First-principles data

Task: estimate the GAM result for KAg3TiSe4 (#215).
Answer: E_f -0.54 eV atom⁻¹

Q: What does r²SCAN give for Pb3SSe2 (#12)?
A: The volume per atom is 28.5 Å³/atom.

Measurements on HfS2 (P-3m1) find a band gap of 1.96 eV (n-type).
Task: estimate the BEEF-vdW result for CdI2-type HfS2 (-3% uniaxial strain along [11-20]).
Answer: calculated energy band gap 1.03 eV

Task: estimate the BEEF-vdW result for tau-MnAl.
Answer: volume per atom 13.3 Å³/atom

Task: estimate the GGA-PBEsol result for BeZnSe2 (#156) (-3% uniaxial strain along [0001]).
Answer: frequency of the lowest Γ-point optical mode (negative values denote imaginary frequencies) 68.64 1/cm, direction-averaged lattice contribution to the thermal conductivity at 300 K 23.00 W/m-K, lattice thermal conductivity perpendicular to the c axis at 300 K 25.38 W/m-K, lattice thermal conductivity κL along c at 300 K 18.24 W/m-K and Tr(κL)/3 at 300 K with zero isotopic mass variance 25.27 W/m-K

Q: What does MS-PBEl give for Ti4GeSi7 (#99)?
A: The E_f is -0.28 eV atom⁻¹.

Q: What does r²SCAN give for SrLu2S4 (#227) (remark: doubtful)?
A: The hole eff. mass (directional harmonic avg.) is 1.071 m₀.

In experiments on BaRuO3 (R-3m), the volume is 13.78 Å³/atom (diffraction).
Task: estimate the r²SCAN result for cubic perovskite BaRuO3 (#221) (remark: doubtful).
Answer: volume per atom 13.0 Å³/atom

Q: What does LDA give for Ge5Si3 (Cm)?
A: The E_f is 0.02 eV atom⁻¹.

Task: estimate the r²SCAN+D3(BJ) result for WMoS3Se (#156) (at 2 GPa).
Answer: volume per atom 17.9 Å³/atom

Task: estimate the HSE result for AuCdGaTe3 (P1).
Answer: volume per atom 31.7 Å³/atom

Task: estimate the r²SCAN result for Ag2GaAlS4 (#82).
Answer: volume per atom 21.3 Å³/atom